Computed values

At the r²SCAN level, CsCu2F6Rb [No. 97] (at p = 6 GPa) shows a density of 5.655 g/cm³ and a change in volume of -11.88 %.
According to r²SCAN, Pd2Si3Zr [No. 139] has a density of 6.641 g/cm³, a mean distance to the nearest neighbour of 2.463 Å, a lattice constant a of 3.974 Å, a lattice constant c of 24.59 Å and a mean distance from the Pd site to its first shell of neighbours of 2.383 Å.
At the r²SCAN level, Al2Mo5 [No. 166] shows a density of 8.198 g/cm³, a mean distance to the nearest neighbour of 2.630 Å, a lattice constant a of 4.445 Å, a lattice constant c of 18.95 Å and a mean distance from the Al site to its 14 nearest neighbours of 2.906 Å.
At the r²SCAN level, ZnZr3C2 [P63/mmc] shows a density of 6.358 g/cm³, a mean distance to the nearest neighbour of 2.410 Å, a lattice constant a of 3.335 Å, a lattice constant c of 19.69 Å and a mean distance from the Zn site to its 12 nearest neighbours of 3.172 Å.
At the r2SCAN+D3(BJ) level, Ni2Se3Te [No. 12] shows a density of 7.038 g/cm³, a mean distance to the nearest neighbour of 2.411 Å, a lattice constant a of 10.03 Å, a lattice constant b of 7.226 Å, a lattice constant c of 8.009 Å and a β of the conventional cell of 128.4 °.
At the r²SCAN level, Co3RhTi4 [No. 123] shows a density of 7.130 g/cm³, a mean distance to the nearest neighbour of 2.596 Å, a lattice constant a of 3.008 Å, a lattice constant c of 12.13 Å and a mean distance from the Ti site to its first shell of neighbours of 2.728 Å.
At the r²SCAN level, Hf2IrPtCu2Al2 [Fmm2] shows a density of 12.37 g/cm³, a mean distance to the nearest neighbour of 2.608 Å, a lattice constant a of 8.794 Å, a lattice constant b of 8.835 Å and a lattice constant c of 12.79 Å.
According to GGA-PBEsol, Hf2InGe [P4/mmm] has a density of 11.73 g/cm³, a mean distance to the nearest neighbour of 2.907 Å, a lattice constant a of 3.066 Å, a lattice constant c of 8.202 Å and a mean distance from the Hf site to its 12 nearest neighbours of 3.013 Å.
According to r²SCAN, CoNbSi [No. 74] has a density of 7.783 g/cm³, a mean distance to the nearest neighbour of 2.500 Å, a lattice constant a of 4.810 Å, a lattice constant b of 4.836 Å, a lattice constant c of 6.601 Å and a mean distance from the Co site to its 6 nearest neighbours of 2.384 Å.
According to GGA-PBEsol, Fe2Mn6NiSc3 [No. 166] has a density of 6.829 g/cm³, a mean distance to the nearest neighbour of 2.448 Å, a lattice constant a of 4.673 Å, a lattice constant c of 24.49 Å and a mean distance from the Mn site to its 7 nearest neighbours of 2.380 Å.
According to GGA-PBEsol, AsGaInSb [No. 59] has a density of 7.055 g/cm³, a mean distance to the nearest neighbour of 2.836 Å, a lattice constant a of 5.314 Å, a lattice constant b of 5.627 Å, a lattice constant c of 6.001 Å and a mean distance from the Ga site to its 8 nearest neighbours of 2.971 Å.
At the GGA-PBEsol level, Ca2Co3P [No. 166] shows a density of 5.611 g/cm³, a mean distance to the nearest neighbour of 2.529 Å, a lattice constant a of 5.090 Å, a lattice constant c of 11.39 Å and a mean distance from the Co site to its 12 nearest neighbours of 2.686 Å.
According to r²SCAN, CdCu2Se3SnTe [No. 40] has a density of 5.772 g/cm³, a mean distance to the nearest neighbour of 2.494 Å, a lattice constant a of 8.414 Å, a lattice constant b of 8.431 Å and a lattice constant c of 11.72 Å.
According to r²SCAN, Pt2Ni [C2/m] has a density of 17.75 g/cm³, a mean distance to the nearest neighbour of 2.659 Å, a lattice constant a of 8.468 Å, a lattice constant b of 3.844 Å, a lattice constant c of 5.410 Å and a β of the conventional cell of 107.4 °.
According to r²SCAN, CsF6HgLi [No. 162] has a density of 4.624 g/cm³, a mean distance to the nearest neighbour of 2.207 Å, a lattice constant a of 5.985 Å and a lattice constant c of 10.52 Å.
According to r²SCAN, Ba2FeO6Ta [No. 123] (remark: not the ground state) has a density of 7.483 g/cm³, a mean distance to the nearest neighbour of 2.148 Å, a lattice constant a of 4.024 Å, a lattice constant c of 8.323 Å and a mean distance from the Ba site to its 12 nearest neighbours of 2.886 Å.
When Pt2Pu (Fd-3m) is measured, a = 7.633 Å (diffraction). According to GGA-PBEsol, cubic Laves phase Pt2Pu has a density of 19.29 g/cm³, a mean distance to the nearest neighbour of 2.837 Å, a lattice constant a of 7.587 Å and a mean distance from the Pt site to its 6 nearest neighbours of 2.682 Å.
At the r²SCAN level, AlCa4Ni4 [No. 12] shows a density of 3.816 g/cm³, a mean distance to the nearest neighbour of 2.589 Å, a lattice constant a of 10.59 Å, a lattice constant b of 4.105 Å, a lattice constant c of 8.895 Å and a β of the conventional cell of 108.3 °.
At the GGA-PBEsol level, BePb2SnTe4 [No. 12] shows a density of 7.591 g/cm³, a mean distance to the nearest neighbour of 2.889 Å, a lattice constant a of 14.61 Å, a lattice constant b of 4.276 Å, a lattice constant c of 7.505 Å and a β of the conventional cell of 100.9 °.
At the r²SCAN level, RbHg4Bi3 [P4/mmm] shows a density of 9.500 g/cm³, a mean distance to the nearest neighbour of 3.157 Å, a lattice constant a of 5.702 Å, a lattice constant c of 8.143 Å and a mean distance from the Hg site to its 9 nearest neighbours of 3.475 Å.
At the r²SCAN level, Mg2Ga2O5 [P63/mmc] shows a density of 4.537 g/cm³, a mean distance to the nearest neighbour of 1.946 Å, a lattice constant a of 3.211 Å, a lattice constant c of 21.97 Å and a mean distance from the Ga site to its first shell of neighbours of 2.003 Å.
According to r²SCAN, AgNiSn [No. 216] has a density of 8.676 g/cm³, a mean distance to the nearest neighbour of 2.608 Å, a lattice constant a of 6.022 Å and a mean distance from the Ni site to its 8 nearest neighbours of 2.608 Å.
According to r2SCAN+D3(BJ), C10H8As3O6Ta [No. 5] has a density of 2.793 g/cm³, a mean distance to the nearest neighbour of 1.298 Å, a lattice constant b of 14.65 Å, a lattice constant c of 6.529 Å, a β of the conventional cell of 128.9 ° and a mean distance from the Ta site to its 2 nearest neighbours of 1.770 Å.
According to r²SCAN, PbNbS3 [Pm-3m] has a density of 5.837 g/cm³, a mean distance to the nearest neighbour of 2.616 Å, a lattice constant a of 4.831 Å and a mean distance from the Pb site to its 12 nearest neighbours of 3.416 Å.